First-principles data

Q: What does CHGNet 0.3.0 (machine-learned potential) give for BaZnF4 in Cmc2_1 (+1% strain along the [100] axis, no transverse cell relaxation)?
A: The elastic strain energy is 0.607 meV per atom and the uniaxial tensile stress (negative in compression) is 1.192 GPa.

Task: estimate the rVV10 result for CdB2ZrO6 in R-3 (-1% biaxial strain in the (0001) plane).
Answer: reciprocal of the direction-averaged inverse hole effective mass 1.221 m_0

Q: What does GGA-PBEsol give for cubic Sr2ZnMoO6 (+2.25% isotropic strain within the (110) plane)?
A: The calculated E_gap is 1.97 eV.
When unstrained Sr2ZnMoO6 (I4/m) is measured, the band gap is 2.7 eV (powder, diffuse reflectance).

Task: estimate the PET-OMAD-S (machine-learned potential) result for SiMoO5 in Amm2 (remark: without LO-TO splitting).
Answer: highest Γ-point phonon frequency 863 cm-1

Q: What does optB86b-vdW give for ReVS2Se2 in P3m1 (at a pressure of 1.5 GPa)?
A: The DOS within ~0.2 eV of E_F is 0.891 states/eV per atom.

Q: What does GGA-PBEsol give for Y3CF5 in P-62m?
A: The calculated minimum direct band gap is 1.293 eV.

Q: What does GGA-PBEsol give for Sn3Si5 in Pmm2?
A: The unit-cell edge length a is 4.087 Å, the b-axis length is 4.138 Å, the c-axis lattice parameter is 11.78 Å, the density is 4.139 g/cm³ and the avg. NN distance r_NN is 2.470 Å.

Q: What does GW (G₀W₀@PBE) give for ScInN2 in R-3m (+2% isotropic strain within the (10-10) plane)?
A: The calculated minimum direct band gap is 2.639 eV.

Task: estimate the MEAM (force field) result for MnFeCo2Ni4 in Pmm2 (+0.5% uniaxial strain along [001]).
Answer: elastic strain energy 0.145 meV per atom and uniaxial tensile stress (negative in compression) 0.834 GPa

Task: estimate the r²SCAN result for Tl in P63/mmc.
Answer: DOS within ~0.2 eV of E_F 0.412 states/eV per atom and avg. Fermi velocity v_F 11.34 10⁵ m/s

Task: estimate the B3LYP result for Al2O3 in R-3 (+1.5% shear strain between [1-100] and [0001]).
Answer: calculated E_gap 8.09 eV
Experiment gives unstrained Al2O3 (phase not stated) a band gap of 8.8 eV (approximate).

Task: estimate the WC result for 2H-AlN (-1.6% isotropic strain within the (10-10) plane).
Answer: reciprocal of the direction-averaged inverse hole effective mass 0.672 m_0

Q: What does GGA-PBE give for ErFe8Al4 in I4/mmm?
A: The unit-cell edge length a is 8.468 Å and the c-axis lattice parameter is 4.935 Å.

Q: What does GGA-PBE give for Co2Ag2AlAs in P3m1 (+4.5% strain along the [0001] axis, no transverse cell relaxation) (remark: doubtful)?
A: The maximum site-projected spin moment is 0.000 μB.

Task: estimate the GGA-PBE result for LiNbO2 in P6_3/mmc (-0.5% isotropic strain within the (0001) plane).
Answer: perpendicular strain ε_⊥ along the (0001) normal 0.160 %

Q: What does PBE+D3(BJ) give for In3GaSe2S2 in P3m1 (+3% isotropic strain within the (0001) plane)?
A: The unit-cell edge length a is 4.003 Å, the c-axis lattice parameter is 15.95 Å, the density is 4.773 g/cm³, the avg. NN distance r_NN is 2.582 Å, the distance from selenium to the closest atom in its first coordination shell is 2.551 Å and the longest Se–neighbour distance in the first coordination sphere is 2.655 Å.

Q: What does DFT-LDA give for Co2NiGe6 in P-3m1 (at 6 GPa)?
A: The DOS within ~0.2 eV of E_F is 0.272 states/eV per atom.

Task: estimate the PBE+D3(BJ) result for Mo2SSe3 in P3m1.
Answer: mean atomic volume 19.1 Å³ per atom

Q: What does PBE+D3(BJ) give for Zr2S3Te in P3m1 (+1.5% biaxial strain in the (0001) plane)?
A: The mean atomic volume is 23.8 Å³ per atom.

Q: What does GGA-PBEsol give for Ni2MnGa in Fm-3m (+4.5% isotropic strain within the (111) plane)?
A: The unit-cell edge length a is 5.847 Å, the density is 8.063 g/cm³, the avg. NN distance r_NN is 2.419 Å, the distance from gallium to the closest atom in its first coordination shell is 2.415 Å, the longest Ga–neighbour distance in the first coordination sphere is 2.570 Å and the perpendicular strain ε_⊥ along the (111) normal is -1.983 %.
Experiment gives unstrained Ni2MnGa (L2_1 Heusler, Fm-3m) a = 5.82 Å (austenite, above martensitic transformation, approximate, neutron diffraction). Experiment gives unstrained Ni2MnGa (L2_1, Fm-3m) a density of 8.22 g/cm³ (single crystal, X-ray density from cell with a = 5.805 A, X-ray diffraction).

Task: estimate the PBE+D3(BJ) result for TiMo2ReS8 in Pmm2 (+1% isotropic strain within the (010) plane).
Answer: longest Re–neighbour distance in the first coordination sphere 2.395 Å and perpendicular strain ε_⊥ along the (010) normal -0.122 %

Q: What does GGA-PBEsol give for AuTe2Cl in Cmcm (remark: doubtful)?
A: The DOS within ~0.2 eV of E_F is 0.096 states/eV per atom.

Task: estimate the PBE+D3(BJ) result for cubic RbGeBr3.
Answer: formation energy -1.31 eV/atom

Q: What does r²SCAN give for Al2Cu in P-3m1?
A: The mean atomic volume is 14.3 Å³ per atom.
Experimentally, Al2Cu (I4/mcm) has a volume of 14.96 Å³/atom (diffraction).

Q: What does PET-OMat-S (machine-learned potential) give for MnFeNi6 in P4/mmm (-1.2% isotropic strain within the (001) plane)?
A: The elastic strain energy is 2.398 meV per atom and the average in-plane stress (σ_xx + σ_yy)/2 (tensile > 0) is -2.947 GPa.

Q: What does WC give for In2ScAlN4 in Cm (uniaxial strain ∥ [100]: -2%)?
A: The reciprocal of the direction-averaged inverse hole effective mass is 1.221 m_0, the elastic strain energy is 2.827 meV per atom and the uniaxial tensile stress (negative in compression) is -3.240 GPa.

Q: What does EAM (force field) give for Al3Ag in Pm-3m?
A: The mean atomic volume is 16.7 Å³ per atom.

Task: estimate the PBE+U result for GdPtSn3 in Pm-3m.
Answer: maximum site-projected spin moment 6.960 μB

Q: What does GGA-PBE give for a freestanding sheet of HfVSe4?
A: The DOS within ~0.2 eV of E_F is 0.428 states/eV per atom, the spin polarisation in the vicinity of the Fermi level is 75.75 % and the maximum site-projected spin moment is 1.205 μB.

Q: What does GGA-PBE give for Mn3Ga in P2_1/m?
A: The mean atomic volume is 12.4 Å³ per atom.

Task: estimate the GGA-PBEsol result for Sr2NCl in R-3m (+1% isotropic strain within the (0001) plane) (remark: without LO-TO splitting).
Answer: highest Γ-point phonon frequency 378 cm-1

Q: What does GGA-PBEsol give for GeSiO4 in Cmmm (uniaxial strain ∥ [001]: +2.4%)?
A: The static relative permittivity is 12.3.